First-principles data

## tetragonal Cu3NiPt4 (P4/mmm)
HSE06 results
calculated VBM–CBM gap: 0.00 eV

## rhombohedral CBrN (R3m)
LDA results
remark: without LO-TO splitting
maximum zone-center phonon frequency (no LO-TO splitting): 2203 cm-1
experimental value: CBrN (Pmmn): highest zone-centre phonon 2190 cm⁻¹ (polycrystal, 78 K, Raman)

## ilmenite-type SnZnO3, -1% uniaxial strain along [0001]
r2SCAN results
calculated minimum direct energy gap: 2.236 eV
experimental value: unstrained SnZnO3 (R-3): band gap 3.7 eV (powder, optical absorption)

## orthorhombic Hg2BeTe3 (Cmc21)
PET-OMAD-S+D3(BJ) (machine-learned potential) results
enthalpy of formation: -0.13 eV per atom

## γ-Si3N4 (Fd-3m), -1.5% biaxial strain in the (111) plane
HSE06 results
unit-cell parameter a: 7.640 Å
density ρ: 4.180 g/cm3
nearest-neighbor distance averaged over all atoms: 1.780 Å
minimum distance from Si to its nearest neighbors: 1.745 Å
longest Si bond length in the first coordination shell: 1.857 Å
relative change in the (111) interplanar spacing: 0.352 %
experimental value: Si3N4 (cubic spinel, Fd-3m): density 3.93 g/cm³ (approximate, high-pressure phase metastable at ambient pressure); unstrained Si3N4 (γ, Fd-3m): a = 7.8 Å (powder, X-ray diffraction)

## trigonal Tl2Se (P-3m1), on the lattice of In2Se
HSE06 results
calculated VBM–CBM gap: 0.00 eV

## tetragonal GeCl2F (I4/mmm)
PET-MAD-S 1.6 (machine-learned potential) results
volume: 24.4 Å³/atom

## orthorhombic SnInIrCa (Cmc21), at 2 GPa
HISS results
DOS near E_F (about ±0.2 eV): 0.352 states/eV per atom

## MgZnC (P4222)
PBEsol results
photon energy at which the absorption coefficient reaches 10 μm⁻¹: 1.944 eV
R(589 nm): 35.05 %
refractive index n (λ = 589 nm): 3.809
extinction coefficient κ (λ = 589 nm): 0.575
refractive index n (λ = 193 nm): 1.797
extinction coefficient κ (λ = 193 nm): 2.783

## orthorhombic NiYb2BaO5 (Immm), +1.5% uniaxial strain along [001], other dimensions held
PBEsol results
remark: 4f moments left out
DOS near E_F (about ±0.2 eV): 0.318 states/eV per atom
spin polarization near the Fermi level: -67.80 %
highest spin moment of any atom: 0.884 μB

## orthorhombic NiCo3Mn4 (Amm2), on the lattice of Ti4Co3Ni
HSE12s results
total magnetic moment per atom: 2.76 μB/atom

## rhombohedral Co3NiGe3Si (R3), -0.8% biaxial strain in the (10-10) plane
HSE06 results
DOS near E_F (about ±0.2 eV): 0.277 states/eV per atom
strain-induced change in total energy: 1.656 meV atom⁻¹
average in-plane stress (σ_xx + σ_yy)/2 (tensile > 0): -2.885 GPa

## hexagonal Cr2N
HSE06 results
elastic tensor component C33: 435.8 GPa
elastic tensor component C44: 196.5 GPa
polycrystalline Poisson's ratio ν (Hill average): 0.297
v_L (polycrystal): 8.734 km/s
polycrystalline transverse sound velocity: 4.696 km/s
θ_D^el: 744.3 K

## tetragonal FeSrBa2Se6 (I4/m)
PBEsol results
enthalpy of formation: -1.17 eV per atom

## trigonal ZrCdN2 (P3m1)
rSCAN results
CBM effective mass: 0.26 m₀

## Sr6Pt2Au (P-31m), -2.4% biaxial strain in the (0001) plane
PBEsol results
volume: 36.5 Å³/atom

## tetragonal FeNa2H4 (I4/mmm)
rMS-RPBEl results
remark: doubtful: the cell isn't fully relaxed
highest spin moment of any atom: 0.000 μB

## Lu2Si2O7 (C2/m)
DD-RSH-CAM+SOC results
calculated VBM–CBM gap: 8.68 eV
experimental value: optical gap 7.15 eV (10 K, exciton peak in synchrotron VUV luminescence excitation)

## rhombohedral AlRu6 (R-3), on the lattice of Cu6Al
PBEsol results
DOS near E_F (about ±0.2 eV): 0.984 states/eV per atom

## orthorhombic Ir2Nb3Zr3 (Pmm2)
PBEsol+DMFT results
maximum dynamically screened moment of a d shell in the paramagnetic state: 0.105 μB
highest instantaneous on-site magnetic moment of the d electrons: 1.740 μB
quasiparticle mass renormalisation: 1.050

## rhombohedral Ga2TeS (R3m), -2% uniaxial strain along [1-100]
PBEsol+D3 results
volume: 25.0 Å³/atom

## hexagonal MoC2 (P6/mmm), on the lattice of MoB2
N12-SX results
DOS near E_F (about ±0.2 eV): 0.569 states/eV per atom
average v_F: 7.786 10⁵ m/s

## stannite SnZnAg2S4
r2SCAN0 results
calculated VBM–CBM gap: 2.31 eV

## orthorhombic MoNb2O8 (Cmm2), +3% biaxial strain in the (001) plane
N12-SX results
calculated minimum direct energy gap: 2.987 eV

## trigonal Al2LuYO6 (P-3m1)
SG4 results
photon energy at which the absorption coefficient reaches 10 μm⁻¹: 5.141 eV
R(589 nm): 11.71 %
refractive index n (λ = 589 nm): 2.040
extinction coefficient κ (λ = 589 nm): 0.000
refractive index n (λ = 193 nm): 2.612
extinction coefficient κ (λ = 193 nm): 0.793

## tetragonal Al3Co6MoNb2 (P4/mmm)
PBEsol results
enthalpy of formation: -0.36 eV per atom

## triclinic WCaSrO5 (P1)
PBEsol results
volume: 15.9 Å³/atom

## cubic VCsBr6 (F-43m)
LDA results
volume: 29.9 Å³/atom

## orthorhombic FeV3N (Cmcm)
LDA results
DOS near E_F (about ±0.2 eV): 1.033 states/eV per atom

## monoclinic W5Ti (C2/m)
HSE12s results
DOS near E_F (about ±0.2 eV): 0.417 states/eV per atom

## C6H14AgN4O12 (P-1), -1% biaxial strain in the (001) plane
rVV10 results
remark: doubtful: the average over energy may be far from the value at the Fermi level itself, and can even change the other way
DOS near E_F (about ±0.4 eV): 0.103 states/eV per atom

## orthorhombic Pt5RhMg6 (Cmmm), -4.5% uniaxial strain along [010], other dimensions held
PBEsol results
DOS near E_F (about ±0.4 eV): 0.257 states/eV per atom
strain-induced change in total energy: 23.01 meV atom⁻¹
uniaxial stress σ (positive in tension): -11.28 GPa